Compound  Space group  System  Method  Remark  Result  experimental value
MgSrBaS2I2  Cmmm, no. 65  -  vdW-DF-cx  -  hole eff. mass (directional harmonic avg.) 0.818 mₑ  -
Zn3Cd2MgS6  P3m1, no. 156  (11-20) plane strained biaxially by +2%  PET-OMAD-S+D3(BJ) (machine-learned potential)  -  cell volume per atom 21.4 Å^3/atom  -
Pd5Hf3  P4/mmm, no. 123  -  HSE  doubtful: it includes the strain energy of another functional's geometry  ΔHf -0.95 eV atom⁻¹  -
TeO3  R-3c  -2.4% uniaxial strain along [0001]  DFT-LDA  -  calculated band gap 1.61 eV  unstrained TeO3 (VF3-type rhombohedral (phase I, beta-TeO3), R-3c): band gap = 3.25 eV (powder)
SnGa7Ba2  P-4m2, no. 115  -  PET-OMat-S (machine-learned potential)  -  ΔHf -0.42 eV atom⁻¹  -
NiPtFeMn  Pmmm, no. 47  under an applied pressure of 3 GPa  GGA-PBEsol  -  cell volume per atom 12.1 Å^3/atom  -
VHf2S4Te2  P3m1, no. 156  -  vdW-DF-C09  doubtful: it includes the strain energy of another functional's geometry  ΔHf -1.33 eV atom⁻¹  -
CrRu2Ir6  C2/m  +1.6% biaxial strain in the (001) plane, other dimensions held  r²SCAN  -  nearest-neighbor distance averaged over all atoms 2.646 Å; minimum first-shell coordination distance d_min of Ru 2.616 Å; longest Ru–neighbour distance in the first coordination sphere 2.750 Å  -
N  C2/m, no. 12  -  HSE06+D3  doubtful: two programs disagree under rev-vdW-DF2  cell volume per atom 21.3 Å^3/atom  -
Sb7GaP2As6  Pmm2  -  HSE  -  calculated band gap 0.00 eV  -
Al4Fe3Mn  P4/mmm, no. 123  -  DFT-LDA  -  elastic stiffness c13 148.8 GPa; elastic stiffness c33 277.8 GPa; elastic stiffness c44 154.8 GPa; maximum atom-resolved spin moment 1.992 μB; MAE (positive for easy axis) 0.047 meV atom⁻¹; uniaxial magnetocrystalline anisotropy constant Ku (positive for easy axis) 0.662 MJ/m³  -
Cu2HgGeSeTe3  Cm  -  rSCAN  -  density of electronic states g(E) within roughly 0.2 eV on either side of the Fermi level 0.053 states/eV per atom  -
Si  C2/m  +2.4% biaxial strain in the (010) plane  Stillinger-Weber (force field)  -  cell volume per atom 21.7 Å^3/atom  unstrained Si (Fd-3m): volume = 20.02 Å³/atom (diffraction)
InPS3Se  P1, no. 1  -  PET-OMat-S (machine-learned potential)  -  Hill shear modulus 8.57 GPa; isotropic Young's modulus in the Voigt–Reuss–Hill (VRH) scheme 21.38 GPa; Poisson's ratio (Hill) 0.248; polycrystalline P-wave velocity 2.808 km s⁻¹; vt (polycrystal) 1.625 km s⁻¹; Debye temperature ΘD from the average sound velocity 178.2 K  -
AlGa2N3  C222, no. 21  -  r2SCAN+D4  doubtful: it includes the strain energy of another functional's geometry  energy relative to the C2221 ordering 0.648 meV atom⁻¹  -
Sn4Ge2Se3Te3  P2/m  -0.5% biaxial strain in the (001) plane  DFT-LDA  -  cell volume per atom 26.2 Å^3/atom  -